DFT results

Crystal	Space group	System	Functional	Remark	Effective mass of electrons [m_e]	experiment
cubic ordered Mg0.75Zn0.25O	Pm-3m	under biaxial strain of -3% in the (001) plane, other dimensions fixed	LDA (VWN)	-	0.30	-
3C-carborundum	F-43m	under uniaxial strain of -1% in the [110] direction	WC	-	0.29	unstrained SiC (zincblende, F-43m): electron mass = 0.31 m_e
zinc-blende indium monophosphide	F-43m	-	rev-vdW-DF2	-	0.03	electron mass = 0.078 m_e (298 K)
InAlP2	P3m1	-1.6% biaxial strain in the (0001) plane	PBEsol	-	0.36	-
trigonal ordered Ga0.5Al0.5N	P3m1	(0001) in-plane biaxial strain of +2.4%	optB88-vdW	-	0.21	-
CuCl	F-43m	on the lattice of CuBr	LDA	-	0.16	unstrained CuCl (cubic (Td), F-43m): electron mass = 0.4 m_e (single crystal)
rock-salt NaCl	-	-	rSCAN	-	0.40	-
tetragonal AlGa2N3	I-4m2	-	PBEsol	-	0.21	-
B1 calcium monosulfide	-	P = 1 GPa	PBEsol	-	0.39	-
O3-ScNaO2	-	(0001) in-plane biaxial strain of +2%	r2SCAN	-	1.25	-
rock-salt potassium hydride	-	-	PBE	-	0.52	-
α-B	R-3m	-	vdW-DF2	doubtful	1.55	B (β-rhombohedral, R-3m): electron mass = 4.5 m_e
rhombohedral NaNCO	R3m	(0001) in-plane biaxial strain of +1%	PBEsol	-	0.65	-
zinc-blende ZnO	-	P = 5 GPa	RPBE	-	0.13	ZnO (wurtzite, P63mc) at ambient pressure: electron mass = 0.28 m_e (isotropic)
orthorhombic sodium nitrite	Imm2	-	PBEsol	-	2.82	-
c-boron monophosphide	-	P = 8 GPa	PBEsol	-	0.31	BP (zincblende, F-43m) at ambient pressure: electron mass = 0.67 m_e (300 K)
MgCN2	R-3m	-	GLLB-SC	-	1.12	-
In2AlN3	Imm2	-	PBEsol	-	0.09	-
tetragonal PbCdSe2	P-4m2	-	r2SCAN+SOC	-	0.32	-
Sc2GaAlN4	R3m	-	PBE	-	0.39	-
cubic caesium auride	Pm-3m	under uniaxial strain of -2.4% in the [001] direction	PBE+D3(BJ)	doubtful	0.24	-
trigonal ordered Sc0.5Al0.5N	P3m1	same cell size and shape as GaAlN2	LDA	-	0.72	-
delafossite AgInO2	R-3m	+3.6% biaxial strain in the (0001) plane	GLLB-SC	-	0.34	-
B2AlAs3	I-4m2	-	LDA	-	0.33	-
fluorite cadmium difluoride	Fm-3m	same cell size and shape as CaF2	GLLB-SC	-	0.48	unstrained CdF2 (Fm-3m): electron mass = 0.4 m_e
delafossite copper scandium oxide	R-3m	-	PBEsol	doubtful	0.65	-
rhombohedral copper thiogallate	R-3m	-	vdW-DF-cx	-	0.32	CuGaS2 (I-42d): electron mass = 0.13 m_e (phase-shift-difference)
AlBP2	P3m1	-	PBE	-	0.29	-
hexagonal zinc monosulfide	-	under biaxial strain of -3% in the (11-20) plane, other dimensions fixed	rev-vdW-DF2	-	0.19	unstrained ZnS (P63mc): electron mass = 0.28 m_e (experimental value quoted from Madelung's 1992 compilation)
tetragonal ordered In0.25Al0.75P	P-4m2	-	PBEsol+D3	doubtful	0.32	-
hexagonal ordered Mg0.5Zn0.5Se	P6_3mc	-	PBEsol	-	0.13	-
rhombohedral cadmium germanium nitride	R-3m	-	LDA	-	0.14	-